Computed values

Experiment gives ScRu (Pm-3m) a volume of 16.43 Å³/atom (diffraction).
Task: estimate the rSCAN result for B2 ScRu in Pm3̄m.
Answer: cell volume per atom 16.3 Å^3/atom

Task: estimate the DFT (PBEsol) result for CdZnO2 in Pmc21 (remark: doubtful).
Answer: G_VRH 25.02 GPa, modulus of elasticity (Hill average) 70.26 GPa, Poisson's ratio from the Hill-averaged bulk and shear moduli 0.404, speed of sound (longitudinal, polycrystalline) 4.984 km s⁻¹, speed of sound (shear waves, polycrystal) 1.998 km s⁻¹ and Debye temperature derived from elastic moduli 280.2 K

Task: estimate the DFT (PBEsol) result for cubic InN (under uniaxial strain of -1.5% in the [110] direction).
Answer: ΔE vs. the undeformed cell 1.647 meV atom⁻¹ and uniaxial tensile stress (negative in compression) -2.215 GPa

Task: estimate the DFT (LDA) result for ZrPtGe in F4̄3m.
Answer: wavenumber of the lowest-lying optical phonon at the Brillouin zone centre (negative if imaginary) 180.8 cm^-1, orientationally averaged electronic relative permittivity εr,∞ 17.15, n_avg (long-wavelength limit, mean over directions) 4.141 and birefringence (ne − no) 0.000

Task: estimate the DFT (PBE) result for MgZnSe2 in P3m1 (+1.6% biaxial strain in the (0001) plane).
Answer: lattice parameter a 4.213 Å, cell parameter along the c axis 6.709 Å, D_calc 3.987 g cm⁻³, mean nearest-neighbour distance 2.526 Å, minimum distance from Zn to its nearest neighbors 2.490 Å and d_max from Zn to its first coordination shell 2.550 Å

Q: What does rSCAN give for Li₅TaO₅ in C2/m (under uniaxial strain of -0.8% in the [100] direction) (remark: doubtful)?
A: The direction-averaged hole mass mh (harmonic mean) is 1.831 m0.

Q: What does DFT (PBEsol) give for Ni2AgGe in Fm-3m?
A: The stiffness matrix element C44 is 17.36 GPa, the Poisson's ratio from the Hill-averaged bulk and shear moduli is 0.471, the speed of sound (longitudinal, polycrystalline) is 4.399 km s⁻¹, the speed of sound (shear waves, polycrystal) is 1.026 km s⁻¹ and the Debye temperature derived from elastic moduli is 149.5 K.

Task: estimate the DFT (PBEsol) result for Zn₂GeSiN₄ in Pc.
Answer: direction-averaged hole mass mh (harmonic mean) 0.702 m0

When Nb2O5 (C2/c) is measured, the volume is 11.91 Å³/atom (diffraction).
Q: What does DFT (r2SCAN) give for B-Nb2O5 in C2/c?
A: The cell volume per atom is 12.1 Å^3/atom.

Q: What does DFT (LDA) give for SrGe₂O₅ in P1̄?
A: The average electron effective mass is 0.32 m0.

Task: estimate the EAM (force field) result for CuNiAl₃ in P3m1.
Answer: cell volume per atom 15.9 Å^3/atom

Q: What does PET-OMat-S (machine-learned potential) give for Zr₂NCl in P6̄m2 (biaxially strained by -1.2% in the (0001) plane)?
A: The cell volume per atom is 15.0 Å^3/atom.

Task: estimate the DFT (PBE) result for NaFeAs in P4/nmm (-3% (001) biaxial strain, out-of-plane dimension fixed).
Answer: mean nearest-neighbour distance 2.551 Å, minimum distance from Na to its nearest neighbors 2.923 Å and d_max from Na to its first coordination shell 3.128 Å

Task: estimate the DFT (PBEsol) result for Ga₃PSb₂ in P3m1 (under uniaxial strain of +2% in the [112̄0] direction).
Answer: mean transverse normal strain -0.494 %

In experiments on unstrained Te (P3221), the highest zone-centre phonon is 141 cm⁻¹ (Raman at room temperature).
Task: estimate the DFT (PBE) result for trigonal Te (biaxially strained by +0.75% in the (101̄0) plane) (remark: without LO-TO splitting).
Answer: highest Γ-point phonon frequency 129 cm^-1

When SbSeI (Pnma) is measured, the volume is 31.15 Å³/atom (diffraction).
Q: What does PET-OMAD-S+D3(BJ) (machine-learned potential) give for SbSeI in Pnma?
A: The cell volume per atom is 28.1 Å^3/atom.

Task: estimate the MACE-MPA-0 (machine-learned potential) result for SrSn₂Si₂ in P3̄m1.
Answer: G_VRH 9.04 GPa, modulus of elasticity (Hill average) 25.33 GPa, stiffness matrix element C11 57.23 GPa, stiffness matrix element C12 50.70 GPa, stiffness matrix element C13 29.43 GPa and stiffness matrix element C33 56.43 GPa

Task: estimate the DFT (PBEsol) result for TaSnSe₄ in P3̄m1.
Answer: density of states N(E) averaged over approximately EF ± 0.2 eV 0.341 states/eV per atom

Task: estimate the DFT (PBE) result for Li2VO3 in Cc.
Answer: cell volume per atom 8.5 Å^3/atom

Task: estimate the DFT (PBEsol) result for Ba₂BiTaO₆ in P2₁/c.
Answer: cell volume per atom 15.4 Å^3/atom

Q: What does PBE+D3(BJ) give for a sheet of CdI2?
A: The wavenumber of the lowest-lying optical phonon at the Brillouin zone centre (negative if imaginary) is 48.35 cm^-1.

In experiments on unstrained TiN (cubic, Fm-3m), the shear modulus is 192 GPa and the Poisson's ratio is 0.19. In experiments on unstrained TiN (rock-salt, Fm-3m), the Young's modulus is 466 GPa.
Task: estimate the PET-OMat-S (machine-learned potential) result for TiN in Fm3̄m (lattice fixed to that of ZrN).
Answer: G_VRH 64.35 GPa, modulus of elasticity (Hill average) 155.8 GPa, stiffness matrix element C11 120.7 GPa, stiffness matrix element C12 74.29 GPa, stiffness matrix element C44 123.5 GPa and Poisson's ratio from the Hill-averaged bulk and shear moduli 0.211

Q: What does DFT (PBEsol) give for PbSi3C4 in Cm (on the lattice of SnSi3C4)?
A: The average electron effective mass is 0.49 m0.

As measured, InAs (P63mc) has a highest zone-centre phonon of 217.2 cm⁻¹ (nanostructure, 78 K, Raman scattering).
Task: estimate the GFN1-xTB (tight binding) result for wurtzite InAs in P6₃mc (biaxially strained by +1.2% in the (112̄0) plane) (remark: without LO-TO splitting).
Answer: highest Γ-point phonon frequency 228 cm^-1